silver aluminium diselenide (No. 33) by DFT (LDA) (remark: doubtful: it includes the strain energy of another functional's geometry) -> formation energy per atom -0.56 eV per atom
β-barium fluorozirconate by DFT (r2SCAN) -> formation energy per atom -4.19 eV per atom
NbPd₅Ag₂ (No. 139), Au_Pd center (next to 4 Ag, 2 Nb and 6 Pd), site fraction 1/20 by DFT (r2SCAN) -> a-axis length 3.995 Å, c lattice constant 15.82 Å, mean distance between the dopant and its 12 nearest neighbours 2.837 Å, relative variation of the volume per atom 0.576 %
WMo3STe7 (Cm), neutral Te vacancy (site 1 of 7), 24-atom cell by hybrid DFT (HSE06) -> theoretical max. energy gap near EF 0.551 eV, theoretical gap between the highest occupied and lowest unoccupied levels 0.551 eV
CoNiCu3 (R3m) by hybrid DFT (HSE06) -> theoretical VBM–CBM gap 0.00 eV
NaH₄AsO₅ (No. 11), Sn_As center, site fraction 1/4 by DFT-PBEsol -> net magnetic moment of the simulation cell (spin only) 1 μB, maximum local spin moment 0.385 μB
A15 Nb₃Au, Rh_Au center, site fraction 1/8 by DFT (r2SCAN) -> N(E) within ~0.4 eV of EF 1.095 states/eV per atom
Ca₂LaBiO₆ (No. 148) by hybrid DFT (HSE06) -> volume per atom 15.3 A^3/atom
digallium pentatelluride (No. 36), free-standing 2D crystal, 1 ML by HLE16 -> theoretical VBM–CBM gap 1.30 eV; vs measured: Ga2Te5 (I4/m): smallest direct gap 1.36 eV (film, optical absorption corrected for scattering)
Sr₄S₃ (No. 166) by PET-MAD-S 1.6 (machine-learned potential) -> elastic constant C44 19.29 GPa, Poisson's ratio from the Hill-averaged bulk and shear moduli 0.246, isotropic aggregate VP 4.464 km/s, polycrystalline transverse sound velocity 2.592 km/s, Debye characteristic temperature from elastic data 270.2 K
lithium zinc orthogermanate(110) (No. 31), film thickness 8.2 Å by hybrid DFT (HSE06) -> ionization potential 7.05 eV
MgSnGe₂O₆(001) (No. 15), film thickness 5.4 Å by HISS -> electron affinity χ 2.21 eV